* Ca2FeO4 (space group Cmce): r²SCAN average volume per atom 11.8 A^3/atom
* BaPd2In2 (space group P21/m): r2SCAN+rVV10 formation energy -0.67 eV/atom
* LaRhSe3 (space group Pnma), temperature: 300, grain: 10: Boltzmann equation in PET-MAD, on a structure that the potential relaxed and DFT didn't coherence (tunnelling) conductivity normalised to total κL at room temperature (BTE, MLIP force constants) 3.24 %, four-phonon scattering rate normalized to the total rate for heat-carrying phonons at room temperature (BTE with MLP force constants) 6.6 %, MFP below which phonons contribute 50% of κ_lat at room temperature (ML potential, BTE) 25.8 nm, aa component of the lattice thermal conductivity tensor at room temperature (phonon Boltzmann equation, ML interatomic potential) 3.01 W m⁻¹ K⁻¹, BTE-calculated LTC along the b axis at room temperature using a machine-learning force field (MLFF) 7.66 W m⁻¹ K⁻¹, c-axis κ_lat at room temperature from Boltzmann transport with a machine-learned force field 2.17 W m⁻¹ K⁻¹
* (0001) La3Rh7Pd2 surface (space group R-3m): r²SCAN γ_surf 1.52 J/m^2
* Ca2AsI (space group R-3m): Boltzmann equation in r2SCAN coherence fraction κC/(κP + κC) at room temperature from r2SCAN BTE calculations 3.35 %, ratio of largest to smallest principal lattice thermal conductivity at room temperature from the phonon Boltzmann equation at the r²SCAN level 1.97, κ_lat along the lowest-conductivity axis (T = 300 K, BTE, r²SCAN) 1.30 W m⁻¹ K⁻¹, average phonon broadening relative to mode frequency at room temperature from the BTE with the r2SCAN functional 2.14 %, mean phonon thermal conductivity at room temperature calculated with the r2SCAN functional 2.2 W m⁻¹ K⁻¹
* K3Tl(TeO3)2 (space group P-3): r²SCAN formation energy -1.45 eV/atom
* Mn2SiB2 (space group Cmmm): r²SCAN average volume per atom 9.1 A^3/atom
* ThFe2Ge2 (space group I4/mmm): r2SCAN, with independent particles Im(ñ) of the film at 365 nm 2.26, Re(ñ) of the film at 365 nm 2.72
* BiInSeS2 (space group P21/m): HSE06 with spin-orbit coupling signed inversion gap at the HSE06 level (positive if normal, negative if inverted) 1.46 eV, HSE06+SOC band gap 1.39 eV, HSE06 topological band gap 0.00 eV
* Na6MgO4 (space group P63mc): r2SCAN+rVV10 net magnetization 0.00 μB per atom
* Sc4BS3 (space group R-3m): r²SCAN shear modulus G 59 GPa, E 149 GPa
* BiRhTe (space group P213): HSE computed direct gap Eg^dir 0.62 eV
* (11-1) In2Ta3Cl9 surface (space group C2/m): r²SCAN valence band maximum below the vacuum level 4.65 eV
* Gd2H4S (space group R-3m): HSE computed band-gap energy 2.02 eV
* PdTeI2 (space group P-1): r2SCAN+rVV10 formation energy -0.27 eV/atom
* Cd2GeSiAs4 (space group I-4): r2SCAN+rVV10 BTE-calculated LTC along the a axis at room temperature using r2SCAN 7.11 W m⁻¹ K⁻¹, κph(300 K) parallel to b from the Peierls–Boltzmann equation at the r²SCAN level 7.11 W m⁻¹ K⁻¹, c-axis lattice thermal conductivity at room temperature from the Boltzmann transport equation with r2SCAN 6.37 W m⁻¹ K⁻¹, MFP below which phonons contribute 50% of κ_lat at room temperature (r²SCAN, BTE) 210.9 nm, r2SCAN-BTE orientationally averaged lattice thermal conductivity at room temperature in the isotopically pure limit 6.95 W m⁻¹ K⁻¹, four-phonon contribution to the total scattering rate of heat-carrying phonons at room temperature (BTE, r2SCAN) 15.0 %
* CuIn2PSe2 (space group I-4m2), temperature: 300: GGA-PBEsol PBEsol-BTE ratio of four-phonon to total scattering for heat-transporting modes at room temperature 24.6 %, phonon mean free path at 50% cumulative lattice thermal conductivity at room temperature (BTE, PBEsol) 331.4 nm
* Pb2ZrTiO6 (space group P4mm): r2SCANh computed band-gap energy 3.52 eV
* InOBr (space group Pmmn): r2SCAN+rVV10 average volume per atom 21.2 A^3/atom
* (111) CsTlMnCl4 surface (space group P4/nmm): r2SCAN+U γ_surf 0.21 J/m^2
* (100) Zr4AsTe5 surface (space group C2/m): r²SCAN γ_surf 0.26 J/m^2
* NaCaYWO6 (space group P21): a switching path (energies and Berry phases in r2SCAN) intrinsic coercive field 52.4 MV/cm
* Zn3O(SO4)2 (space group P21/m): HSE computed direct gap Eg^dir 5.62 eV
* Sc4IrTe (space group Pnma): r2SCAN+rVV10 volumetric mass density 6.44 g cm⁻³, decomposition energy ΔEd (compound minus competing phases) 1 meV/atom, E_coh 5.41 eV/atom, electronic DOS g(EF) 0.72 per eV per atom
* Ni3In (space group Pm-3m), (211) surface: r²SCAN work function 4.41 eV
* HgGaSbTe (space group R3m): HSE average volume per atom 31.9 A^3/atom
* GdBiTe (space group P4/nmm): HSE computed band-gap energy 0.00 eV
* K6MgTe4 (space group P63mc): r²SCAN r2SCAN high-frequency relative permittivity 3.70
* MnTiO3 (space group Pnma): r2SCAN+U maximum local magnetic moment 4.18 μB, μ_0M_s 0.00 T, energy advantage of parallel spin alignment over the best alternative arrangement -19 meV per magnetic atom; vs measured: MnTiO3 (R-3): ordered moment 4.55 μB (for Mn, at 4.2 K, by neutron diffraction)
* chalcopyrite CuGaS2: at 0 K, r2SCAN maximum rij^S 2.14 pm/V, largest clamped electro-optic figure of merit n³r/ε with ε along the field 4.45 pm/V, clamped Pockels figure of merit n³r maximised over direction 43.2 pm/V
* Cu7Ga (space group Fm-3m): r²SCAN bulk modulus B0 156 GPa
* (110) D8m W5Si3 surface: r²SCAN γ_surf 2.35 J/m^2